* CsCuHfS3(1 0 -1) (P21/m, #11): r2SCAN E_surf 0.36 J m⁻²
* ordered BeSe0.5S0.5 (I-42d, #122): HSE06 theoretical smallest direct gap 3.69 eV
* MgB4 (Pnma, #62): SCAN E_form -0.16 eV atom⁻¹; vs measured: formation enthalpy = -73.67 kJ/mol (calorimetry)
* AlPO4 (P21, #4): r2SCAN0 magnetization M 0.00 μ_B/atom
* GaV2O5 (P-1, #2): r2SCAN+U theoretical E_gap 0.12 eV
* Ta2MoC2 (P4/nmm, #129): r2SCAN E_form -0.55 eV atom⁻¹
* MnCo2Ga3Ge2 (R-3m, #166): r2SCAN volume per atom 14.7 Å³/atom
* Ni9Ge(1 2 1) (P4/m, #83): PBEsol E_surf 2.10 J m⁻²